First-principles data

DD-r²SCANH run on Sr2MnSnO6 in I4/m, no. 87, ε_biax = -2.4% in the (001) plane finished: largest on-site spin moment = 2.853 μ_B
PET-OMat-S (machine-learned potential) run on CsAcSeTe in R3m, no. 160 finished: Hill shear modulus = 13.92 GPa, VRH-averaged elastic modulus E = 35.09 GPa, elastic stiffness c11 = 46.56 GPa, elastic stiffness c12 = 14.36 GPa, elastic stiffness c13 = 14.90 GPa, elastic stiffness c33 = 39.02 GPa
r²SCAN run on BeCd4Se2Te3 in Cm, no. 8 finished: frequency of the lowest Γ-point optical mode (negative values denote imaginary frequencies) = 30.85 cm⁻¹
PET-OMAD-S (machine-learned potential) run on AgBS2 in I-42d, no. 122 finished: ΔH_f = -0.30 eV/atom
DFT-LDA run on Pb2GeSn in Pmm2 (remark: without LO-TO splitting) finished: highest Γ-point phonon frequency = 201 cm⁻¹
MACE-MPA-0 (machine-learned potential) run on Li2TlAsTe4 in I-42m finished: cell volume per atom = 31.5 A^3/atom
HSE12s run on TiNiAs in P6_3/mmc, no. 194 (remark: without LO-TO splitting) finished: highest Γ-point phonon frequency = 295 cm⁻¹
PET-OMAD-S (machine-learned potential) run on W2NbAl in P42/mmc finished: K_0 = 210 GPa
PET-MAD-S 1.6 (machine-learned potential) run on Li2SrGeS4 in I-42m, no. 121 finished: cell volume per atom = 21.0 A^3/atom [experimental value: volume = 20.73 Å³/atom (293 K, diffraction)]
HSE06+D3(BJ) run on SnAsSe in Pnna finished: calculated band gap = 1.91 eV
PET-OMat-S (machine-learned potential) run on HfRhNiCu in Pmmm, no. 47, ε_biax = +1.6% in the (001) plane finished: cell volume per atom = 14.3 A^3/atom
r²SCAN run on Mg4YSc3Ir2 in Amm2, -1.5% biaxial strain in the (010) plane finished: unit-cell parameter a = 4.428 Å, unit-cell parameter b = 4.579 Å, density = 5.500 g/cm³, mean nearest-neighbour (NN) spacing = 2.897 Å, minimum first-shell distance around Sc = 2.708 Å, longest Sc–X distance (X = first-shell neighbor) = 2.834 Å
GGA-PBEsol run on Mg5CdTe6 in Pm, no. 6 finished: highest zone-center phonon frequency of the computed cell = 272.1 cm⁻¹, mixing energy relative to MgTe and CdTe in the R3m structure = 0.837 meV per atom
r²SCAN+rVV10 run on LiFePb2O6 in R3, no. 146 finished: N(E) within ~0.2 eV of E_F = 0.267 states/eV per atom, spin polarization around the Fermi energy = -73.08 %, largest on-site spin moment = 1.386 μ_B
r²SCAN run on Ag5Cu in P-3m1, no. 164 finished: N(E) within ~0.2 eV of E_F = 0.260 states/eV per atom, intraband plasma frequency ω_p (isotropic average) = 9.020 eV, Drude plasma frequency for light polarized in the basal plane = 9.085 eV, ħω_p,c = 8.888 eV, orientationally averaged ρλ figure of merit = 8.528 10⁻¹⁶ Ω m², resistivity–mean free path product in the basal plane = 8.373 10⁻¹⁶ Ω m²
HSEsol run on Bi2O3 in R3m, no. 160 finished: calculated minimum direct band gap = 3.689 eV [experimental value: Bi2O3 (β, tetragonal, P-421c): band gap = 2.58 eV]
GGA-PBEsol run on Ca3AgGa2 in P4/mmm finished: K_0 = 42 GPa
HSE run on Ag2HgGaF6 in C2/m, no. 12 (remark: doubtful: it relaxed to a cell whose proportions differ from the given one's by over 8%) finished: cell volume per atom = 14.5 A^3/atom
MS-PBEl run on NBrCl in P-1, no. 2 finished: calculated minimum direct band gap = 2.511 eV
HSE run on Cd2SnO4 in C2/m, no. 12 (remark: doubtful: it includes the strain energy of another functional's geometry) finished: ΔH_f = -1.30 eV/atom
r²SCAN run on Sc3AsS2 in Immm, no. 71 finished: unit-cell parameter a = 3.751 Å, unit-cell parameter b = 5.309 Å, lattice parameter c = 11.24 Å, density = 4.065 g/cm³, mean nearest-neighbour (NN) spacing = 2.642 Å
B1WC run on Mg6TeS5 in Cm finished: calculated minimum direct band gap = 3.426 eV
SCAN+rVV10 run on Rb4NbO4 in C2/m, no. 12 finished: N(E) within ~0.2 eV of E_F = 0.567 states/eV per atom
HSE run on CaBi in P63/mmc, +1.6% biaxial strain in the (0001) plane, other dimensions held (remark: doubtful: the k-points may have missed a band edge, or a crossing of bands) finished: calculated minimum direct band gap = 0.511 eV
HSE06@PBE run on GaAl3N4 in I-42m, no. 121 finished: calculated band gap = 4.66 eV [experimental value: Al0.75Ga0.25N (alloy, wurtzite, P63mc): band gap = 5.25 eV (film, 300 K, deep-UV photoluminescence)]
r²SCAN run on LiZrRhPb in F-43m, no. 216 finished: calculated band gap = 1.35 eV
PET-OMAD-S (machine-learned potential) run on ZrRhNiCu in Pmmm, no. 47, +3% axial strain in the [001] direction (remark: without LO-TO splitting) finished: highest Γ-point phonon frequency = 225 cm⁻¹
GGA-PBEsol run on Ba2HFCl2 in P-4m2, no. 115 finished: calculated minimum direct band gap = 3.735 eV
HISS run on Mg2CdZnO4 in Cm, no. 8, ε_biax = +1% in the (001) plane finished: calculated band gap = 3.80 eV
SevenNet-0 (machine-learned potential) run on SrAg2GaGe in I4mm, no. 107 finished: K_0 = 54 GPa
HSE run on chalcopyrite ZnGeP2, ε_biax = +2.4% in the (001) plane finished: calculated minimum direct band gap = 1.790 eV [experimental value: unstrained ZnGeP2 (chalcopyrite, I-42d): smallest direct gap = 2.37 eV (300 K, A transition, pseudodirect material)]
MS1 run on Ga5AlP4Sb2 in Pmm2, no. 25 finished: harmonic average of the effective mass of holes over crystal directions = 0.241 m_0